Calculations on monoclinic GaSn2CuO4 (C2/m) (ε_[001] = +3%, uniaxial) with HSE12s yield a computed minimum direct energy gap of 2.566 eV, a strain energy of 6.334 meV/atom and a σ_uniaxial (tensile > 0) of 4.715 GPa.
Calculations on AgGaTe2 (I-42d) with HLE16 yield a computed minimum direct energy gap of 0.997 eV. As measured, it has a band gap of 1.31 eV (chalcopyrite, 300 K, direct).
With HSEsol+SOC, we obtain for orthorhombic Sn2CaBaO6 (Imm2) a computed minimum direct energy gap of 3.324 eV.
Calculations on monoclinic ZnNiNa2O4 (P2/m) (ε_[100] = +2.4%, uniaxial) with hybrid DFT (HSE06) (remark: doubtful) yield a computed minimum direct energy gap of 1.325 eV.
With RS-DDH, we obtain for hexagonal YRbO2 (P63/mmc) (same cell size and shape as CsYO2) a computed minimum direct energy gap of 5.504 eV.
Calculations on rhombohedral ScBiSeTe2 (R-3m) with hybrid DFT (HSE06) yield a computed minimum direct energy gap of 1.165 eV.
With DFT (PBEsol), we obtain for BaMgPF (P4/nmm) a computed minimum direct energy gap of 1.679 eV.
With hybrid DFT (HSE06), we obtain for kesterite ZnAg2SiS4 a computed minimum direct energy gap of 2.955 eV. Experimentally, ZnAg2SiS4 (Pc) has an optical gap of 3.28 eV.
With PBEsol+D3(BJ), we obtain for wurtzite BP a computed minimum direct energy gap of 2.709 eV. When BP (F-43m) is measured, the smallest direct gap is 4.25 eV (film, photo- and electroreflectance).
With HISS, we obtain for rhombohedral In2CaB2O7 (R32) (2 GPa) a computed minimum direct energy gap of 5.479 eV.
Calculations on monoclinic TiMgSiO5 (Cc) with B3LYP yield a computed minimum direct energy gap of 4.991 eV.
Calculations on monoclinic ordered As2Se1.5Te1.5 (Cm) with r2SCAN+D3(BJ) yield a computed minimum direct energy gap of 0.523 eV.